compound & symmetry & case & functional & remark & result & experiment \\
\hline
In4BiSb3 & P-43m & - & vdW-DF2 & without LO-TO splitting & highest zone-center phonon frequency 139 cm-1 & - \\
Mg2InPN4 & Pmn21 & - & MACE-MPA-0 (machine-learned potential) & - & lowest optical phonon at the zone centre (negative if imaginary) 98.98 cm⁻¹ & - \\
AgCuZn4 & P4/mmm, tetragonal & - & LDA (VWN) & - & density of states within about 0.2 eV of the Fermi level 0.330 states/eV per atom & - \\
Mg7Se2Te5 & R3m & - & PET-MAD-S 1.6 (machine-learned potential) & - & lowest optical phonon at the zone centre (negative if imaginary) 20.94 cm⁻¹ & - \\
BaGeAs2O8 & C2/m, monoclinic & ε_biax = +1% in the (001) plane & DD-r2SCANH & - & calculated smallest direct gap 7.086 eV & - \\
Ti2VMoN2 & Imm2, orthorhombic & - & HISS+SOC & - & calculated band gap 0.0 eV & - \\
Fe5Ga & Cmmm, orthorhombic & ε_biax = -1.6% in the (001) plane & r²SCAN & without LO-TO splitting & highest zone-center phonon frequency 310 cm-1 & - \\
PbZn3TeSeS2 & Pm & - & HSE & - & highest zone-centre vibration of the computed cell 304.4 cm⁻¹; energy of mixing from PbZn3TeSe3 and PbZn3TeS3 in the Pm structure 14.28 meV/atom & - \\
ordered Mo0.5W0.5Ge2 & Cmmm, orthorhombic & P = 3 GPa & HSE & without LO-TO splitting & highest zone-center phonon frequency 286 cm-1 & - \\
Y2Sc3In2N7 & R3m & - & r2SCAN+D3(BJ) & - & mean electron effective mass 0.49 m_e & - \\
Ba2Zn2SiGa & P-6m2, hexagonal & - & GGA-PBEsol & - & formation energy -0.3 eV/atom & - \\
SrZn2P2 & P-3m1, trigonal & P = 12 GPa & GGA-PBEsol & - & lowest optical phonon at the zone centre (negative if imaginary) 92.76 cm⁻¹; mean lattice thermal conductivity at 300 K 15.21 W/(m K); lattice thermal conductivity across the c axis at 300 K 17.86 W/(m K); lattice thermal conductivity along the c axis at 300 K 9.911 W/(m K); mean lattice thermal conductivity at 300 K with a single isotope of each element 16.39 W/(m K) & - \\
ScZnRhO4 & Imma, orthorhombic & - & AM05 & - & formation energy -2.0 eV/atom & - \\
CaLaNi & I4mm, tetragonal & - & HSE & - & density of states within about 0.2 eV of the Fermi level 0.819 states/eV per atom & - \\
rock-salt TaC & - & +1.5% strain applied along the [111] axis & LDA & - & volume 11 Å³/atom & unstrained TaC (Fm-3m): volume = 11.04 Å³/atom (diffraction) \\
BaMgPH & P63mc, hexagonal & ε_biax = -1% in the (0001) plane & HSE & - & calculated band gap 1.8 eV & - \\
Ta3TiCN3 & P4mm, tetragonal & - & HSE & doubtful: it includes the strain energy of another functional's geometry & formation energy -1.1 eV/atom & - \\
Si3Sb4 & P63/m, hexagonal & - & PET-OMat-S (machine-learned potential) & - & bulk modulus 34 GPa & - \\
La3BiSe3 & C2/m & - & r²SCAN & without LO-TO splitting & highest zone-center phonon frequency 207 cm-1 & - \\
SrSnTeO6 & P312, trigonal & - & HSE & without LO-TO splitting & highest zone-center phonon frequency 708 cm-1 & - \\
HfNbGe2 & Imm2 & - & PET-OMat-S (machine-learned potential) & without LO-TO splitting & highest zone-center phonon frequency 262 cm-1 & - \\
alpha-PbO2-type GeO2 & - & applied [010]–[100] shear of +1.5% & GGA-PBEsol & - & static dielectric constant 14 & unstrained GeO2 (phase not stated): static permittivity = 7.44 (in the basal plane, 298 K, infrared) \\
TiRu2RhAl2 & P2/m & - & r²SCAN & - & lattice constant a 4.272 Å; lattice constant b 3.039 Å; lattice constant c 6.656 Å; density 8.256 g/cm³; mean distance to the nearest neighbour 2.589 Å; mean distance from Ti to its 8 nearest neighbours 2.603 Å & - \\
ordered ZnS0.6Te0.4 & I-4m2, tetragonal & - & LDA & doubtful: it includes the strain energy of another functional's geometry & formation energy -0.6 eV/atom & - \\